Sr5Ca3Ru2N8 (space group P1) by SevenNet-0 (machine-learned potential) => bulk modulus 42 GPa
YZn$_3$Cu$_2$ (space group Cmmm) by PET-OMat-S (machine-learned potential) => bulk modulus 88 GPa
LiZrIrSn (space group F-43m) by MS2 => electron effective mass 0.56 m0
Ti$_3$Pt$_3$Ge$_2$Si (space group P3m1) by LDA (remark: doubtful: it includes the strain energy of another functional's geometry) => enthalpy of formation -0.92 eV atom⁻¹
HgZn$_2$CdTe$_4$ (space group Pm) by HSE06 => calculated E$_{gap}$ 1.27 eV
Sc$_6$YInO$_{12}$ (space group R-3), on the lattice of Sc6YGaO12 by HSE06 (remark: without LO-TO splitting) => highest-frequency Γ mode without LO–TO splitting 696 cm^-1
FrCdCl$_3$ (space group P6$_3$/mmc) by DD-r²SCANH => calculated E$_{gap}$ 6.88 eV
NaLaTe$_2$ (space group R-3m) by r²SCAN+D4 => cell volume per atom 34.4 Å³ per atom
HfSn$_3$S$_3$Se$_5$ (space group P3m1) by r²SCAN+rVV10 => mass per unit volume 5.705 g/cm^3, average nearest-neighbour interatomic distance 2.638 Å, lattice constant a 3.750 Å, lattice parameter c 24.52 Å, ⟨d$_{NN}$⟩ (Hf site, 6-fold coordination) 2.619 Å
BaMg2O3 (space group Immm) by PBEsol => shear modulus (VRH average) 66.80 GPa, VRH-averaged elastic modulus E 168.0 GPa, ν$_H$ 0.257, longitudinal wave speed c$_L$ in a polycrystal 6.427 km s⁻¹, polycrystalline transverse sound velocity 3.673 km s⁻¹
PbSi5 (space group C2/m), +2.4% biaxial strain in the (001) plane by LDA => cell volume per atom 23.4 Å³ per atom
Ti$_3$Ir$_2$Ga$_3$ (space group P-62m), on the lattice of Ti3Co2Ga3 by r2SCAN => average nearest-neighbour interatomic distance 2.558 Å, ⟨d$_{NN}$⟩ (Ir site, 9-fold coordination) 2.554 Å
LaAg2In (space group Fm-3m) by SevenNet-l3i5 (machine-learned potential) => enthalpy of formation -0.38 eV atom⁻¹
WTe$_3$Se$_8$ (space group R-3m) by rVV10 => density of electronic states g(E) within roughly 0.4 eV on either side of the Fermi level 0.402 states/eV per atom
Ca$_2$InCuP$_2$ (space group P-6m2) by r2SCAN => density of electronic states g(E) within roughly 0.2 eV on either side of the Fermi level 0.394 states/eV per atom
Zr$_3$Se$_5$Te (space group P3m1) by rVV10 => frequency of the lowest Γ-point optical mode (negative values denote imaginary frequencies) 20.73 cm^-1
MoP (space group Cmcm) by SevenNet-l3i5 (machine-learned potential) => cell volume per atom 15.7 Å³ per atom [experiment: MoP (P-6m2): volume 14.35 Å³/atom (diffraction)]
FeC$_2$ (space group Pnnm), on the lattice of FeN2 by PBEsol => calculated E$_{gap}$ 0.00 eV
Hf$_2$Ta$_2$CN$_3$ (space group P4mm) by HSE06 (remark: without LO-TO splitting) => highest-frequency Γ mode without LO–TO splitting 686 cm^-1
TaCr$_2$N (space group Cmmm) by r2SCAN => enthalpy of formation -0.32 eV atom⁻¹
Ta$_2$NiAl$_3$ (space group P6$_3$/mmc), at 5 GPa by r2SCAN => relative volume change -2.568 %
Pb$_4$CdSTe$_4$ (space group R3m), +1.2% shear strain between [11-20] and [1-100] by PBEsol (remark: without LO-TO splitting) => highest-frequency Γ mode without LO–TO splitting 187 cm^-1
WMoSi4C6 (space group P3m1) by PBEsol => cell volume per atom 11.1 Å³ per atom
Ca$_3$Al$_4$Cd$_2$ (space group P-62m) by SCAN+rVV10 (remark: doubtful) => density of electronic states g(E) within roughly 0.2 eV on either side of the Fermi level 0.386 states/eV per atom